DFT results

Q: What does DFT (PBEsol) give for SrLaAsSe in P2$_{1}$/m?
A: The energy relative to the R3m ordering is 0.471 meV per atom.

Task: estimate the MACE-MPA-0 (machine-learned potential) result for CrRu2Pt6 in C2/m (remark: not the ground state).
Answer: polycrystalline shear modulus in the Voigt-Reuss-Hill approximation 87.09 GPa, Young's modulus E in the Hill approximation 234.3 GPa, polycrystalline Poisson's ratio ν (Hill average) 0.345, longitudinal sound speed in the polycrystalline material 4.567 km/s, polycrystalline shear wave velocity 2.220 km/s and Θ$_{D}$ (elastic) 301.9 K

Task: estimate the rev-vdW-DF2 result for Sc$_{5}$GaN$_{6}$ in P4/mmm (remark: doubtful: it includes the strain energy of another functional's geometry).
Answer: ΔH$_{f}$ -1.85 eV atom⁻¹

Q: What does M06-SX give for PtPdGeSi in P4mm?
A: The density of states N(E) averaged over approximately E$_{F}$ ± 0.2 eV is 0.124 states/eV per atom.

Q: What does HSE06 hybrid DFT give for Sc$_{4}$ZrAg in P4/mmm?
A: The lowest zone-centre optic mode frequency (negative when imaginary) is 68.12 cm⁻¹.

Task: estimate the DFT (PBEsol) result for CuMoF$_{6}$ in R-3.
Answer: density of states N(E) averaged over approximately E$_{F}$ ± 0.2 eV 0.742 states/eV per atom, spin polarization near E$_{F}$ 100 % and maximum spin magnetic moment on a single atom 1.105 μ_B

Q: What does optB88-vdW give for Mg2ZnHgSSe3 in Pm (at 1 GPa)?
A: The orientationally averaged effective hole mass (harmonic average) is 0.305 m_0.

Q: What does DFT (PBEsol) give for Ag$_{2}$PbS$_{3}$ in Cmc2$_{1}$?
A: The ΔH$_{f}$ is -0.09 eV atom⁻¹.

Task: estimate the HSE06 hybrid DFT result for wurtzite zinc telluride (uniaxial strain ε = -1% along [11-20]).
Answer: calculated lowest direct band-gap energy E$_{dir}$ 2.149 eV, orientationally averaged effective hole mass (harmonic average) 0.313 m_0, E(ε) − E(0) 0.319 meV per atom and uniaxial normal stress (compression negative) -0.660 GPa
In experiments on ZnTe (P63mc), the band gap is 2.3 eV (nanostructure, micro-photoluminescence of single nanowires at room temperature). In experiments on unstrained ZnTe (zinc blende, F-43m), the hole mass is 0.6 m_e (single value).

Task: estimate the DFT (PBEsol) result for Ti2MnFeIr2Al2 in P-4m2.
Answer: atomic volume 13.1 Å^3/atom

Q: What does mBEEF give for TaSeS in R3m (15% unlike-species pairs, R3m ordering)?
A: The calculated energy gap is 0.00 eV.
Measurements on TaSeS (phase not stated) find a band gap of 0 eV (a metal, no gap).

Task: estimate the mBEEF result for ZrIr$_{2}$Co in P4/mmm ((100) biaxial strain, ε = -2.4%).
Answer: density of states N(E) averaged over approximately E$_{F}$ ± 0.2 eV 0.732 states/eV per atom, Fermi velocity averaged over the Fermi surface 4.420 10⁵ m/s, E(ε) − E(0) 25.94 meV per atom and average in-plane stress (tensile positive) -12.35 GPa

Task: estimate the SevenNet-l3i5 (machine-learned potential) result for La$_{2}$InTe in R-3m (remark: doubtful: it relaxed to a cell whose proportions differ from the given one's by over 8%).
Answer: second-order elastic constant C$_{44}$ 38.62 GPa, polycrystalline Poisson's ratio ν (Hill average) 0.288, longitudinal sound speed in the polycrystalline material 3.174 km/s, polycrystalline shear wave velocity 1.731 km/s and Θ$_{D}$ (elastic) 174.1 K

Q: What does PET-MAD-S 1.6 (machine-learned potential) give for Zr$_{4}$PtIn$_{2}$Ga in P4mm?
A: The energy relative to the I4/mmm ordering is -13.23 meV per atom.

Q: What does HSE06 hybrid DFT give for Ta3Hf2W3 in Immm (on the lattice of Ta3Nb2W3)?
A: The calculated energy gap is 0.00 eV.

Q: What does r2SCAN meta-GGA give for m-hafnium dioxide?
A: The minimum Hf–neighbor distance d$_{min}$ is 2.033 Å.

Task: estimate the PBEsol+U+SOC result for MnGe$_{4}$S$_{5}$ in I4 (constrained to the MnGe$_{4}$Se$_{5}$ lattice).
Answer: maximum spin magnetic moment on a single atom 4.517 μ_B and magnitude of the largest atomic orbital magnetic moment 0.003 μ_B

Q: What does PBEsol+DMFT give for FeRu$_{3}$ in I4/mmm (remark: not the ground state)?
A: The maximum PM-phase persistent d-shell moment is 1.187 μ_B, the largest instantaneous d-shell magnetic moment is 2.188 μ_B and the quasiparticle mass renormalization is 1.817.

Q: What does rev-vdW-DF2 give for AgCrP2S6 in P2/c (remark: not the ground state)?
A: The atomic volume is 20.1 Å^3/atom.
Measurements on it find a volume of 20.25 Å³/atom (293 K, diffraction).

Q: What does PBEsol+DMFT give for CoAgAl6 in R3m?
A: The maximum PM-phase persistent d-shell moment is 0.538 μ_B, the largest instantaneous d-shell magnetic moment is 1.515 μ_B and the quasiparticle mass renormalization is 1.458.

Task: estimate the r2SCAN meta-GGA result for Pt4NiCd in P4/mmm (remark: doubtful).
Answer: net magnetic moment μ 0.30 Bohr magnetons per atom

Task: estimate the r2SCAN+rVV10 result for CoTeCl in C2/m.
Answer: average nearest-neighbor distance at the 3-coordinate Te site 2.491 Å

Q: What does SevenNet-0 (machine-learned potential) give for LuGaB$_{2}$O$_{6}$ in R-3?
A: The ΔH$_{f}$ is -2.68 eV atom⁻¹.

Q: What does rev-vdW-DF2 give for tungsten(VI) oxytetrabromide in I4?
A: The orientationally averaged effective hole mass (harmonic average) is 0.672 m_0.